{"compound": "tetragonal lead strontium tin oxide (PbSrSn2O6)", "space_group": "P4mm, No. 99", "method": "PBE", "remark": "doubtful", "unit-cell edge length c [angstrom]": 8.296}
{"compound": "tetragonal barium strontium titanium oxide (BaSrTi2O6)", "space_group": "I4mm, No. 107", "system": "+4.5% uniaxial strain parallel to [100]", "method": "PBEsol", "unit-cell edge length c [angstrom]": 7.801, "density [g/cm3]": 5.534, "mean nearest-neighbor separation [angstrom]": 2.113, "mean transverse strain ε_trans [%]": -1.161}
{"compound": "tetragonal Sc3Ta3Cd2 intermetallic", "space_group": "P-4m2, No. 115", "system": "biaxial ε∥ = +2%, (100) plane", "method": "PBE", "unit-cell edge length c [angstrom]": 8.666, "density [g/cm3]": 9.114, "mean nearest-neighbor separation [angstrom]": 2.981, "min. Ta–1NN distance [angstrom]": 2.919, "maximum distance from Ta to its first-shell neighbors [angstrom]": 3.238, "perpendicular strain ε⊥ along the (100) normal [%]": -2.180}
{"compound": "MgCo2O3", "space_group": "P3m1", "method": "PBEsol", "remark": "doubtful", "unit-cell edge length c [angstrom]": 7.667}
{"compound": "tetragonal Zr2GeSiO8", "space_group": "I-4, No. 82", "system": "-1.6% uniaxial strain parallel to [100]", "method": "PBE", "unit-cell edge length c [angstrom]": 10.71, "density [g/cm3]": 5.487, "mean nearest-neighbor separation [angstrom]": 1.796, "min. Si–1NN distance [angstrom]": 1.669, "maximum distance from Si to its first-shell neighbors [angstrom]": 1.673, "mean transverse strain ε_trans [%]": 0.548}
{"compound": "w-BN", "space_group": "P63mc", "system": "+1% biaxial strain in the (10-10) plane", "experiment": "unstrained BN (wurtzite, P63mc): a = 2.55, c = 4.219 Å (before annealing), density 3.48 g/cm³ (300 K)", "method": "PBEsol", "unit-cell edge length c [angstrom]": 4.247, "density [g/cm3]": 3.440, "mean nearest-neighbor separation [angstrom]": 1.561, "min. N–1NN distance [angstrom]": 1.561, "maximum distance from N to its first-shell neighbors [angstrom]": 1.591, "perpendicular strain ε⊥ along the (10-10) normal [%]": -0.207}
{"compound": "Fe9Co5Ni2", "space_group": "P4/mmm", "system": "-2.4% uniaxial strain along [100]", "method": "PBEsol", "unit-cell edge length c [angstrom]": 5.707, "density [g/cm3]": 8.660, "mean nearest-neighbor separation [angstrom]": 2.421, "min. Fe–1NN distance [angstrom]": 2.417, "maximum distance from Fe to its first-shell neighbors [angstrom]": 2.433, "mean transverse strain ε_trans [%]": 0.971}
{"compound": "bct Sn", "space_group": "I4/mmm, No. 139", "system": "-1.2% uniaxial strain parallel to [100]", "experiment": "unstrained Sn (I4/mmm): a = 3.182, c = 5.831 Å (diffraction); unstrained Sn (white (β), I41/amd): density 7.28 g/cm³ (298 K)", "method": "r2SCAN", "unit-cell edge length c [angstrom]": 3.449, "density [g/cm3]": 7.300, "mean nearest-neighbor separation [angstrom]": 3.287, "min. Sn–1NN distance [angstrom]": 3.287, "maximum distance from Sn to its first-shell neighbors [angstrom]": 3.449, "mean transverse strain ε_trans [%]": 0.442}
{"compound": "tetragonal GeSiO4", "space_group": "I-4, No. 82", "system": "biaxial ε∥ = +1.5%, (110) plane", "method": "PBE", "unit-cell edge length c [angstrom]": 7.631, "density [g/cm3]": 2.809, "mean nearest-neighbor separation [angstrom]": 1.669, "min. Ge–1NN distance [angstrom]": 1.772, "maximum distance from Ge to its first-shell neighbors [angstrom]": 1.772, "perpendicular strain ε⊥ along the (110) normal [%]": -0.912}
{"compound": "NiAs-type MoN", "system": "biaxial ε∥ = -1.6%, (10-10) plane", "experiment": "unstrained MoN (hexagonal): density 9.18 g/cm³ (theoretical (full) density)", "method": "PBEsol", "unit-cell edge length c [angstrom]": 5.560, "density [g/cm3]": 9.511, "mean nearest-neighbor separation [angstrom]": 2.141, "min. Mo–1NN distance [angstrom]": 2.141, "maximum distance from Mo to its first-shell neighbors [angstrom]": 2.146, "perpendicular strain ε⊥ along the (10-10) normal [%]": 1.223}
{"compound": "VAu4", "space_group": "I4/m", "system": "+2.4% biaxial strain in the (110) plane", "experiment": "unstrained VAu4 (Ni4Mo type, I4/m): c = 3.98 Å (ordered, body-centred tetragonal cell)", "method": "PBE", "unit-cell edge length c [angstrom]": 4.141, "density [g/cm3]": 15.91, "mean nearest-neighbor separation [angstrom]": 2.848, "min. V–1NN distance [angstrom]": 2.849, "maximum distance from V to its first-shell neighbors [angstrom]": 2.948, "perpendicular strain ε⊥ along the (110) normal [%]": -2.765}
{"compound": "tetragonal hafnium zirconium oxide (Hf3ZrO8)", "space_group": "P-4m2, No. 115", "system": "biaxial ε∥ = -1.6%, (100) plane", "method": "PBEsol", "unit-cell edge length c [angstrom]": 10.14, "density [g/cm3]": 9.722, "mean nearest-neighbor separation [angstrom]": 2.074, "min. Zr–1NN distance [angstrom]": 2.064, "maximum distance from Zr to its first-shell neighbors [angstrom]": 2.094, "perpendicular strain ε⊥ along the (100) normal [%]": 1.329}